Computed values

La4Y4Bi3Sb (No. 107) by r2SCAN => volume per atom 32.4 Å³ per atom
Cs2RbKF4 (P2/m) by HSE06 => volume per atom 24.4 Å³ per atom
LiBiS2 (No. 166), -1.5% biaxial strain in the (0001) plane by SevenNet-0 (machine-learned potential) => volume per atom 21.4 Å³ per atom
HgTl2PbCl4 (C2/m), -1% biaxial strain in the (100) plane by r²SCAN+SOC => volume per atom 30.6 Å³ per atom
Mg2ZnAs2 (No. 156) by r2SCAN => volume per atom 20.0 Å³ per atom
Ga8TeSe7 (P3m1), +1.5% uniaxial strain along [11-20] by PET-MAD-S 1.6+D3(BJ) (machine-learned potential) => volume per atom 25.3 Å³ per atom
YPd5Si (P4/mmm) by PET-OMAD-S (machine-learned potential) => volume per atom 16.0 Å³ per atom
SrSc2SnO6 (R3), at 4 GPa by r2SCAN => volume per atom 12.6 Å³ per atom
LiCu2Ge (No. 225) by HSE06 => volume per atom 12.8 Å³ per atom; vs experiment: volume = 12.78 Å³/atom (diffraction)
Ru3IrGa4 (No. 229) by PET-OMAD-S (machine-learned potential) => volume per atom 13.4 Å³ per atom
Ag2HgSnS4 (No. 121), +0.5% uniaxial strain along [001] by HSE06 => volume per atom 24.9 Å³ per atom
Ir2PdGa3 (No. 123) by PBEsol => volume per atom 14.0 Å³ per atom
LiTi2C (No. 160) by r2SCAN => volume per atom 15.3 Å³ per atom
Zr2TiSn (No. 123) by r2SCAN => volume per atom 20.8 Å³ per atom
GaAl2BP4 (Pmm2), at 1.5 GPa by r2SCAN => volume per atom 17.8 Å³ per atom
LiIrSe2 (No. 166) by MACE-MPA-0 (machine-learned potential) => volume per atom 18.6 Å³ per atom
Cd3HgTe4 (R3m), at 1 GPa by HSE12 => volume per atom 34.3 Å³ per atom
LiScNiSi (No. 216) by rev-vdW-DF2 => volume per atom 13.1 Å³ per atom
NbSi2C3 (No. 186) by HSE12+SOC => volume per atom 11.5 Å³ per atom
AcCuF6 (C2/m), at 2.5 GPa by SevenNet-0 (machine-learned potential) => volume per atom 12.6 Å³ per atom
TaVSn (No. 74) by r²SCAN+D3(BJ) => volume per atom 17.2 Å³ per atom
wurtzite InAs (P63mc) by SCAN+rVV10 => volume per atom 28.1 Å³ per atom; vs experiment: InAs (F-43m): volume = 27.79 Å³/atom (diffraction)
LuSF (No. 129) by SevenNet-0+D3(BJ) (machine-learned potential) => volume per atom 15.0 Å³ per atom; vs experiment: LuSF (R-3m): volume = 18.72 Å³/atom (diffraction)
RbTcF6 (No. 225) by r²SCAN+rVV10 => volume per atom 25.0 Å³ per atom